Computed values

Al3As2Sb [I-4m2, no. 119] | DFT-LDA (remark: without LO-TO splitting) | highest optical phonon frequency at Γ 375 cm-1
Cd3SeTe2 [P63mc, no. 186] | DFT (PBE) (remark: without LO-TO splitting) | highest optical phonon frequency at Γ 180 cm-1
low quartz (O2Si), (0001)-plane biaxial strain: +1.5%, cell clamped out of plane | PET-OMat-S (machine-learned potential) | E_strained − E_unstrained 1.740 meV/atom | average in-plane stress (σxx + σyy)/2 (tensile > 0) 1.359 GPa
F6SnZn [Pm, no. 6], (100)-plane biaxial strain: +2%, cell clamped out of plane | PBE+D3(BJ) | calculated direct band gap 1.793 eV
O9Sr3TiZr2 [Cmmm, no. 65] | DFT (PBEsol) | lowest zone-centre optic mode frequency (negative when imaginary) -178.8 cm-1
S8Sn3Zr [R-3m, no. 166] | PET-OMat-S (machine-learned potential) | mean atomic volume 24.3 Å3/atom
Bi2Te3 [R-3m, no. 166], -2.25% (0001) biaxial strain | DFT-LDA | me* 0.08 m_0 [observed: unstrained Bi2Te3 (tetradymite, R-3m): electron mass = 0.58 m_e (density-of-states)]
AgCo [P63/mmc, no. 194] | DFT-LDA | DOS near EF (about ±0.2 eV) 1.285 states/eV per atom | average electron speed at the Fermi level 2.745 10⁵ m/s | spin polarization around the Fermi energy -75.47 % | largest single-site spin moment (m_max) 1.635 μ_B
Se [P3121], -2% biaxial strain in the (0001) plane | PBE+D3(BJ) | mean atomic volume 23.7 Å3/atom [observed: unstrained Se (P3221): volume = 27.10 Å³/atom (diffraction)]
cubic O3SrTi, -1.2% strain applied along the [110] axis | DFT (PBEsol) | mean atomic volume 11.8 Å3/atom [observed: unstrained O3SrTi (Pm-3m): volume = 11.91 Å³/atom (diffraction)]
C2SiTi [P3m1, no. 156] | MACE-MPA-0 (machine-learned potential) | c44 47.79 GPa | polycrystalline Poisson's ratio ν (Hill average) 0.330 | longitudinal acoustic velocity (polycrystalline average) 8.360 km/s | speed of sound (shear waves, polycrystal) 4.209 km/s | θD from the mean sound velocity 616.5 K
M'-type O4TaY | DFT-LDA | mean atomic volume 11.7 Å3/atom [observed: volume = 12.25 Å³/atom (diffraction)]
AlBiO6Sr2 [Fm-3m, no. 225], at the lattice parameters of Sr2AlTaO6 | DFT (PBE) (remark: doubtful) | mean electronic dielectric constant ε∞ 4.676
SSnTe [F-43m, no. 216], at the lattice parameters of MoSTe | CHGNet 0.3.0 (machine-learned potential) | incompressibility 137 GPa
AlB2-type B2Sc, -1.5% strain applied along the [1-100] axis | DFT (PBE) | DOS near EF (about ±0.2 eV) 0.305 states/eV per atom | average electron speed at the Fermi level 6.053 10⁵ m/s | E_strained − E_unstrained 3.651 meV/atom | uniaxial stress σ (positive in tension) -7.713 GPa
WMo [Ama2], +1.6% biaxial strain in the (010) plane | EAM (force field) | mean atomic volume 16.8 Å3/atom